Benchmark for Ni3TeO6 (R3)

### Static dielectric constant
| source | value | notes |
|---|---|---|
| r2SCAN+U and HSE06 | 9.45 | calculated |
| lab | 11 | radio-frequency dielectric measurement |

### Curie-Weiss temperature
| source | value | notes |
|---|---|---|
| r2SCAN+U | -31 K | calculated |
| lab | -49 K | from the magnetic susceptibility |

### Highest zone-center phonon (calculated without LO-TO splitting)
| source | value | notes |
|---|---|---|
| r2SCAN+U | 678 cm⁻¹ | calculated |
| lab | 693 cm⁻¹ | single crystal, 4 K, polarized Raman |

### Formation energy
| source | value | notes |
|---|---|---|
| r2SCAN | -1.175 eV/atom | calculated |
| rVV10 | -0.976 eV/atom | calculated |
| rev-vdW-DF2 | -0.912 eV/atom | calculated |
| PBE | -0.798 eV/atom | calculated |
| PBEsol | -0.861 eV/atom | calculated |
| HSE06 | -1.317 eV/atom | calculated |
| PBE0 | -1.331 eV/atom | calculated |
| revTPSS | -0.867 eV/atom | calculated |
| revPBE | -0.658 eV/atom | calculated |
| BLYP | -0.818 eV/atom | calculated |
| LDA | -1.02 eV/atom | calculated |
| r2SCAN+U, corrected for spin-orbit coupling | -1.256 eV/atom | calculated |
| RPBE | -0.652 eV/atom | calculated |
| r2SCANh | -1.364 eV/atom | calculated |
| lab | -1265 kJ/mol, or -1.311 eV/atom | formation enthalpy, powder, 298 K, transpiration vapour pressure |

### Band gap
| source | value | notes |
|---|---|---|
| PBE0 | 3.14 eV | calculated |
| HSE06 | 3.37 eV | calculated |
| B3LYP, on the r2SCAN+U structure | 3.54 eV | calculated |
| r2SCAN | 1.71 eV | calculated |
| revTPSS | 0.68 eV | calculated |
| AM05 | 0.15 eV | calculated |
| HLE17, on the r2SCAN+U structure | 1.88 eV | calculated |
| vdW-DF-cx | 0.20 eV | calculated |
| mBJ | 1.90 eV | calculated |
| r2SCAN+D4 | 1.74 eV | calculated |
| HISS, on the r2SCAN+U structure | 4.42 eV | calculated |
| LDA | 0.00 eV | calculated |
| PBEsol | 0.22 eV | calculated |
| PBE | 0.35 eV | calculated |
| lab | 2.6 eV | single crystal, optical transmittance |

### Lattice constant c
| source | value | notes |
|---|---|---|
| AM05 | 13.78 Å | calculated |
| HSE06 | 13.8 Å | calculated |
| rVV10 | 13.96 Å | calculated |
| PBEsol | 13.74 Å | calculated |
| LAK | 13.89 Å | calculated |
| r2SCAN | 13.77 Å | calculated |
| PBE | 13.96 Å | calculated |
| PBE0 | 13.79 Å | calculated |
| r2SCAN+D4 | 13.72 Å | calculated |
| r2SCAN+U | 13.8 Å | calculated |
| BLYP | 14.15 Å | calculated |
| LDA | 13.57 Å | calculated |
| vdW-DF-cx | 13.76 Å | calculated |
| r2SCAN+D3 | 13.71 Å | calculated |
| lab | 13.755 Å | diffraction |
| lab | 13.74 Å | trigonal (rhombohedral lattice), corundum-related, 300 K, hexagonal setting, X-ray diffraction |
| lab | 13.767 Å | 292 K, X-ray diffraction |